Calculated properties

Crystal, Symmetry, Theory, Remark, Result, experimental value
Ta3NbCr2N6, P3, SevenNet-0 (machine-learned potential), -, Voigt–Reuss–Hill shear modulus 58.29 GPa; isotropic Young's modulus in the Voigt–Reuss–Hill (VRH) scheme 161.2 GPa; ω_max(Γ) of the simulation cell 659.4 cm⁻¹; enthalpy of mixing ΔH_mix from the P-6 end members TaNbN2 and TaCrN2 -9.190 meV/atom, -
tetragonal AlAg, P4/mmm, EAM (force field), -, Voigt–Reuss–Hill shear modulus 30.02 GPa; isotropic Young's modulus in the Voigt–Reuss–Hill (VRH) scheme 82.20 GPa; ΔH_mix from the Fm-3m end members Al and Ag -38.34 meV/atom; Voigt-Reuss-Hill Poisson ratio ν_VRH 0.369; vL (polycrystal) 4.653 km s⁻¹; transverse sound velocity vt of the polycrystalline aggregate 2.118 km s⁻¹, -
monoclinic Be24HfMn, C2/m, MACE-MPA-0 (machine-learned potential), -, Voigt–Reuss–Hill shear modulus 112.3 GPa; isotropic Young's modulus in the Voigt–Reuss–Hill (VRH) scheme 260.4 GPa; Voigt-Reuss-Hill Poisson ratio ν_VRH 0.159, -
cubic CsRb3F4, Pm-3m, PET-MAD-S 1.6 (machine-learned potential), -, Voigt–Reuss–Hill shear modulus 13.03 GPa; isotropic Young's modulus in the Voigt–Reuss–Hill (VRH) scheme 33.77 GPa; ω_max(Γ) of the simulation cell 199.5 cm⁻¹; enthalpy of mixing ΔH_mix from the Fm-3m end members RbF and CsF 15.89 meV/atom; Voigt-Reuss-Hill Poisson ratio ν_VRH 0.295; vL (polycrystal) 3.316 km s⁻¹, -
monoclinic Mg4Zn4TeSe7, Pm, PET-OMat-S+D3(BJ) (machine-learned potential), -, Voigt–Reuss–Hill shear modulus 18.44 GPa; isotropic Young's modulus in the Voigt–Reuss–Hill (VRH) scheme 49.49 GPa; ω_max(Γ) of the simulation cell 334.2 cm⁻¹; enthalpy of mixing ΔH_mix from the P3m1 end members MgZnSe2 and MgZnTe2 21.37 meV/atom, -
gallium antimonide, -, PBE+D3(BJ), doubtful, Voigt–Reuss–Hill shear modulus 26.45 GPa; isotropic Young's modulus in the Voigt–Reuss–Hill (VRH) scheme 67.37 GPa; elastic stiffness c11 76.68 GPa; elastic stiffness c12 36.11 GPa; elastic stiffness c44 31.58 GPa; Voigt-Reuss-Hill Poisson ratio ν_VRH 0.274, "shear modulus 34.2 GPa (isotropic average of measured elastic constants), Young's modulus 88 GPa (zincblende, isotropic polycrystal average), C11 88.39 GPa (single crystal, 298 K), C12 40.33 GPa (298 K, ultrasonic wave velocities), C44 44.8 GPa (302 K, ultrasonic pulse-echo), Poisson's ratio 0.3 (sphalerite)"
monoclinic InGa5P6, Cm, MACE-MPA-0 (machine-learned potential), -, Voigt–Reuss–Hill shear modulus 40.57 GPa; isotropic Young's modulus in the Voigt–Reuss–Hill (VRH) scheme 103.7 GPa, -
fluorite cadmium(II) fluoride, -, r2SCAN meta-GGA, -, Voigt–Reuss–Hill shear modulus 34.66 GPa; isotropic Young's modulus in the Voigt–Reuss–Hill (VRH) scheme 94.34 GPa; elastic stiffness c11 190.9 GPa; elastic stiffness c12 74.12 GPa; elastic stiffness c44 24.10 GPa; Voigt-Reuss-Hill Poisson ratio ν_VRH 0.361, "shear modulus 33 GPa, C11 184 GPa (fluorite, single crystal, 295 K), C12 66.2 GPa (fluorite, single crystal, 295 K), C44 21.8 GPa, Poisson's ratio 0.358 (fluorite, 295 K, Hill average of single-crystal constants, ultrasonic pulse)"
orthorhombic Ni4GeSi3, Pmm2, PET-OMat-S (machine-learned potential), -, Voigt–Reuss–Hill shear modulus 52.45 GPa; isotropic Young's modulus in the Voigt–Reuss–Hill (VRH) scheme 142.0 GPa; Voigt-Reuss-Hill Poisson ratio ν_VRH 0.354, -
bcc iron, Im-3m, PET-OMat-S (machine-learned potential), -, Voigt–Reuss–Hill shear modulus 81.40 GPa; isotropic Young's modulus in the Voigt–Reuss–Hill (VRH) scheme 199.9 GPa; elastic stiffness c11 203.6 GPa; elastic stiffness c12 81.94 GPa; elastic stiffness c44 98.91 GPa; Voigt-Reuss-Hill Poisson ratio ν_VRH 0.228, "shear modulus 81 GPa (bcc), Young's modulus 211 GPa (electrolytic iron), C11 233.1 GPa (α, single crystal, 300 K, adiabatic), C12 140 GPa (α, 298 K), C44 121.9 GPa (bcc), Poisson's ratio 0.29 (α, 298 K)"
Ni3FePd5Co3, P31m, EAM (force field), -, Voigt–Reuss–Hill shear modulus 47.98 GPa; isotropic Young's modulus in the Voigt–Reuss–Hill (VRH) scheme 130.8 GPa; ω_max(Γ) of the simulation cell 260.6 cm⁻¹; enthalpy of mixing ΔH_mix from the P-6m2 end members NiFe2Co and NiPd2Co -9.449 meV/atom, -
monoclinic AlGa3O6, Cm, PET-OMAD-S (machine-learned potential), -, Voigt–Reuss–Hill shear modulus 79.74 GPa; isotropic Young's modulus in the Voigt–Reuss–Hill (VRH) scheme 207.0 GPa; enthalpy of mixing ΔH_mix from the C2/m end members Ga2O3 and Al2O3 -3.605 meV/atom, -
tetragonal HgCdTe2, I-42d, DFT (PBEsol), "doubtful: the k-mesh, or the interpolation on it, may be too coarse", Voigt–Reuss–Hill shear modulus 12.50 GPa; isotropic Young's modulus in the Voigt–Reuss–Hill (VRH) scheme 34.09 GPa; elastic stiffness c11 51.27 GPa; elastic stiffness c12 36.69 GPa; elastic stiffness c13 36.77 GPa; elastic stiffness c33 51.47 GPa, -
tetragonal ThSc, P4/mmm, r2SCAN meta-GGA, -, Voigt–Reuss–Hill shear modulus 30.11 GPa; isotropic Young's modulus in the Voigt–Reuss–Hill (VRH) scheme 76.27 GPa; Voigt-Reuss-Hill Poisson ratio ν_VRH 0.267; vL (polycrystal) 3.426 km s⁻¹; transverse sound velocity vt of the polycrystalline aggregate 1.933 km s⁻¹; θD from elastic constants 209.5 K, -
tetragonal Sc2InGaN4, I4/mmm, DFT (PBE), -, Voigt–Reuss–Hill shear modulus 119.2 GPa; isotropic Young's modulus in the Voigt–Reuss–Hill (VRH) scheme 294.3 GPa; enthalpy of mixing ΔH_mix from the P4/mmm end members ScInN2 and ScGaN2 2.433 meV/atom, -
hexagonal W2MoN3, P-6m2, SevenNet-l3i5 (machine-learned potential), -, Voigt–Reuss–Hill shear modulus 98.71 GPa; isotropic Young's modulus in the Voigt–Reuss–Hill (VRH) scheme 272.4 GPa; elastic stiffness c11 521.1 GPa; elastic stiffness c12 300.4 GPa; elastic stiffness c13 282.7 GPa; elastic stiffness c33 625.5 GPa, -
orthorhombic Ti2PtPdSi2, Pmn2_1, DFT (PBE), -, Voigt–Reuss–Hill shear modulus 92.02 GPa; isotropic Young's modulus in the Voigt–Reuss–Hill (VRH) scheme 235.4 GPa; Voigt-Reuss-Hill Poisson ratio ν_VRH 0.279; vL (polycrystal) 5.981 km s⁻¹; transverse sound velocity vt of the polycrystalline aggregate 3.311 km s⁻¹; θD from elastic constants 445.8 K, -
cubic Sn3SiGe4, P-43m, PET-MAD-S 1.6 (machine-learned potential), -, Voigt–Reuss–Hill shear modulus 29.22 GPa; isotropic Young's modulus in the Voigt–Reuss–Hill (VRH) scheme 74.42 GPa; enthalpy of mixing ΔH_mix from the F-43m end members SnGe and SiGe 29.45 meV/atom, -
monoclinic W2MoC3, Cm, SevenNet-l3i5 (machine-learned potential), -, Voigt–Reuss–Hill shear modulus 175.0 GPa; isotropic Young's modulus in the Voigt–Reuss–Hill (VRH) scheme 456.3 GPa; Voigt-Reuss-Hill Poisson ratio ν_VRH 0.304; vL (polycrystal) 6.886 km s⁻¹; transverse sound velocity vt of the polycrystalline aggregate 3.656 km s⁻¹; θD from elastic constants 554.4 K, -
monoclinic TaNbC2, Pm, MACE-MPA-0 (machine-learned potential), -, Voigt–Reuss–Hill shear modulus 80.59 GPa; isotropic Young's modulus in the Voigt–Reuss–Hill (VRH) scheme 220.0 GPa; ω_max(Γ) of the simulation cell 762.0 cm⁻¹; Voigt-Reuss-Hill Poisson ratio ν_VRH 0.365; vL (polycrystal) 6.135 km s⁻¹; transverse sound velocity vt of the polycrystalline aggregate 2.829 km s⁻¹, -
cubic In3GaSb4, P-43m, DFT (PBE), -, Voigt–Reuss–Hill shear modulus 20.03 GPa; isotropic Young's modulus in the Voigt–Reuss–Hill (VRH) scheme 51.17 GPa; ω_max(Γ) of the simulation cell 182.5 cm⁻¹; enthalpy of mixing ΔH_mix from the F-43m end members InSb and GaSb 10.35 meV/atom; Voigt-Reuss-Hill Poisson ratio ν_VRH 0.277; empirical-model Hv 3.024 GPa, -
In5Ga2AlSb8, Amm2, PET-OMat-S (machine-learned potential), -, Voigt–Reuss–Hill shear modulus 20.47 GPa; isotropic Young's modulus in the Voigt–Reuss–Hill (VRH) scheme 52.22 GPa; Voigt-Reuss-Hill Poisson ratio ν_VRH 0.276; empirical-model Hv 3.091 GPa, -
rhombohedral Cd2Zn2Te3Se, R3m, MACE-MPA-0+D3(BJ) (machine-learned potential), -, Voigt–Reuss–Hill shear modulus 14.66 GPa; isotropic Young's modulus in the Voigt–Reuss–Hill (VRH) scheme 39.67 GPa; elastic stiffness c11 68.80 GPa; elastic stiffness c12 34.91 GPa; elastic stiffness c13 29.14 GPa; elastic stiffness c33 82.47 GPa, -
cubic Ca2HfGeO6, Fm-3m, DFT (PBEsol), -, Voigt–Reuss–Hill shear modulus 86.56 GPa; isotropic Young's modulus in the Voigt–Reuss–Hill (VRH) scheme 225.2 GPa; elastic stiffness c11 356.0 GPa; elastic stiffness c12 104.9 GPa; elastic stiffness c44 67.24 GPa; ω_max(Γ) of the simulation cell 893.0 cm⁻¹, -